When Pb3SnGe4 in P3m1 is calculated with LDA, the density of states within about 0.2 eV of the Fermi level is 0.262 states/eV per atom, the shear modulus (Hill average) is 23.09 GPa, the Young's modulus (Hill average) is 59.76 GPa, the elastic constant C11 is 80.34 GPa, the elastic constant C12 is 34.29 GPa and the elastic constant C13 is 28.36 GPa.
We ran LDA on PbCoFeCr in F-43m (lattice fixed to that of CrFeCoGe) and found that its density of states within about 0.2 eV of the Fermi level is 0.778 states/eV per atom, its mean Fermi velocity is 1.550 10⁵ m/s, its spin polarisation near the Fermi level is 87.43 % and its largest spin moment on one atom is 1.664 μB.
When CdAgCa2 in P4/mmm (lattice fixed to that of Ca2AgIn) is calculated with LDA, the density of states within about 0.2 eV of the Fermi level is 0.747 states/eV per atom and the mean Fermi velocity is 5.296 10⁵ m/s.
When CoMn in Pm-3m is calculated with r2SCAN+SOC, the density of states within about 0.2 eV of the Fermi level is 0.768 states/eV per atom, the largest spin moment on one atom is 3.100 μB and the largest orbital moment on one atom, in size is 0.022 μB.
We ran MS-PBEl on ZrNbAs2 in P-6m2 and found that its density of states within about 0.2 eV of the Fermi level is 0.515 states/eV per atom.
When HfV2O in Cmmm is calculated with HSE06 (remark: doubtful: it relaxed to a cell whose proportions differ from the given one's by over 8%), the density of states within about 0.2 eV of the Fermi level is 0.391 states/eV per atom, the spin polarisation near the Fermi level is 10.02 % and the largest spin moment on one atom is 0.581 μB.
We ran SCAN on ScPo in P63/mmc and found that its density of states within about 0.2 eV of the Fermi level is 0.802 states/eV per atom.
We ran revTPSS on Zr2CO in R3m and found that its density of states within about 0.2 eV of the Fermi level is 0.163 states/eV per atom and its mean Fermi velocity is 4.195 10⁵ m/s.
We ran LDA on TaSnSe2 in P-6m2 (-0.75% uniaxial strain along [1-100]) and found that its density of states within about 0.2 eV of the Fermi level is 0.421 states/eV per atom and its mean Fermi velocity is 5.069 10⁵ m/s.
We ran PBEsol on W5Ta in P-3m1 and found that its density of states within about 0.2 eV of the Fermi level is 0.358 states/eV per atom, its Drude plasma energy (mean over directions) is 7.193 eV, its Drude plasma energy (in the basal plane) is 7.263 eV, its Drude plasma energy (along c) is 7.050 eV, its resistivity times mean free path, ρλ (mean over directions) is 9.154 10⁻¹⁶ Ω m² and its resistivity times mean free path, ρλ (in the basal plane) is 9.080 10⁻¹⁶ Ω m².
We ran MS1 on Al2Ga3AsSb4 in R3m (-2.4% strain applied along the [0001] axis) and found that its density of states within about 0.2 eV of the Fermi level is 0.038 states/eV per atom.
We ran PBEsol on Mo2Si in I4/mcm (shear strain of +1.8% between the [100] and [001] directions) and found that its density of states within about 0.2 eV of the Fermi level is 0.777 states/eV per atom, its energy relative to the unstrained cell is 2.120 meV/atom and its shear stress is 2.663 GPa.
We ran HSE12s on CuPt2Co in P4/mmm and found that its density of states within about 0.2 eV of the Fermi level is 0.279 states/eV per atom, its spin polarisation near the Fermi level is -12.79 % and its largest spin moment on one atom is 2.654 μB.
When ZnV4GeC2 in P-6m2 is calculated with r2SCAN, the density of states within about 0.2 eV of the Fermi level is 0.570 states/eV per atom.
When NiGe2 in Fm-3m is calculated with GW (G₀W₀@PBE), the density of states within about 0.2 eV of the Fermi level is 0.382 states/eV per atom and the mean Fermi velocity is 6.146 10⁵ m/s.
We ran r2SCAN on Al2AgCuCo4 in Cmmm (+3% equibiaxial strain in (001)) and found that its density of states within about 0.2 eV of the Fermi level is 0.417 states/eV per atom, its spin polarisation near the Fermi level is -16.92 %, its largest spin moment on one atom is 1.674 μB, its energy relative to the unstrained cell is 18.54 meV/atom and its mean in-plane stress, positive in tension is 7.631 GPa.
When In2Au3Sc2 in R-3m is calculated with optB88-vdW, the density of states within about 0.2 eV of the Fermi level is 0.557 states/eV per atom.
When Co2VTiSb2 in P-4m2 is calculated with LDA, the density of states within about 0.2 eV of the Fermi level is 0.853 states/eV per atom, the spin polarisation near the Fermi level is 83.11 % and the largest spin moment on one atom is 0.938 μB.
We ran LDA on Ga2CuRu in P4/mmm and found that its density of states within about 0.2 eV of the Fermi level is 0.496 states/eV per atom.
When B2 PdAl in Pm-3m (+2.25% shear strain between [110] and [001]) is calculated with LDA, the density of states within about 0.2 eV of the Fermi level is 0.316 states/eV per atom and the mean Fermi velocity is 10.44 10⁵ m/s.
When NbTa5C4 in P4/m (at 3 GPa) is calculated with r2SCAN+SOC, the density of states within about 0.2 eV of the Fermi level is 0.383 states/eV per atom.
We ran WC on Ta in Im-3m (+2.4% uniaxial strain along [111], other dimensions held) and found that its density of states within about 0.2 eV of the Fermi level is 1.422 states/eV per atom, its mean Fermi velocity is 5.668 10⁵ m/s, its Drude plasma energy (mean over directions) is 8.666 eV, its Drude plasma energy (in the basal plane) is 8.666 eV, its Drude plasma energy (along c) is 8.665 eV and its resistivity times mean free path, ρλ (mean over directions) is 4.282 10⁻¹⁶ Ω m². When unstrained Ta (Im-3m) is measured, the plasma energy is 6.2 eV and the plasma energy is 7.2 eV (295 K, Drude fit).
When AlCu7 in Fm-3m is calculated with vdW-DF3-opt1, the density of states within about 0.2 eV of the Fermi level is 0.262 states/eV per atom.
We ran HSEsol+SOC on BaCu2Sn2 in C2/m and found that its density of states within about 0.2 eV of the Fermi level is 0.347 states/eV per atom.
We ran r2SCAN+SOC on HgPtTi in P4/nmm (shear strain of +3.6% between the [100] and [001] directions) and found that its density of states within about 0.2 eV of the Fermi level is 0.764 states/eV per atom, its energy relative to the unstrained cell is 2.310 meV/atom and its shear stress is 1.249 GPa.
We ran r2SCAN on IrZrGe in P-6m2 and found that its density of states within about 0.2 eV of the Fermi level is 0.688 states/eV per atom, its mean Fermi velocity is 3.982 10⁵ m/s, its Drude plasma energy (mean over directions) is 4.798 eV, its Drude plasma energy (in the basal plane) is 4.011 eV, its Drude plasma energy (along c) is 6.074 eV and its resistivity times mean free path, ρλ (mean over directions) is 10.62 10⁻¹⁶ Ω m².
We ran r2SCAN+rVV10 on PdNi3Si4 in Amm2 (+2% biaxial strain in the (100) plane, other dimensions held) and found that its density of states within about 0.2 eV of the Fermi level is 0.271 states/eV per atom, its energy relative to the unstrained cell is 12.02 meV/atom and its mean in-plane stress, positive in tension is 7.548 GPa.
We ran LAK on Ag2YMg in Fm-3m and found that its density of states within about 0.2 eV of the Fermi level is 0.730 states/eV per atom and its mean Fermi velocity is 5.087 10⁵ m/s.
When Cu3Rh2 in I4/mmm (at 8 GPa) is calculated with TASK, the density of states within about 0.2 eV of the Fermi level is 0.821 states/eV per atom, the spin polarisation near the Fermi level is -48.91 % and the largest spin moment on one atom is 0.732 μB.
We ran r2SCAN on RhCu5 in P4/mmm and found that its density of states within about 0.2 eV of the Fermi level is 0.637 states/eV per atom, its Drude plasma energy (mean over directions) is 6.061 eV, its Drude plasma energy (in the basal plane) is 6.715 eV, its Drude plasma energy (along c) is 4.476 eV, its resistivity times mean free path, ρλ (mean over directions) is 8.194 10⁻¹⁶ Ω m² and its resistivity times mean free path, ρλ (in the basal plane) is 6.764 10⁻¹⁶ Ω m².
We ran HSE06 on Zr2Si3C4Ge in R3m (at 6 GPa) and found that its density of states within about 0.2 eV of the Fermi level is 0.245 states/eV per atom.
We ran r2SCAN on Ir2SrAs2 in I4/mmm and found that its density of states within about 0.2 eV of the Fermi level is 0.401 states/eV per atom, its Drude plasma energy (mean over directions) is 4.419 eV, its Drude plasma energy (in the basal plane) is 4.152 eV, its Drude plasma energy (along c) is 4.909 eV, its resistivity times mean free path, ρλ (mean over directions) is 15.41 10⁻¹⁶ Ω m² and its resistivity times mean free path, ρλ (in the basal plane) is 17.63 10⁻¹⁶ Ω m².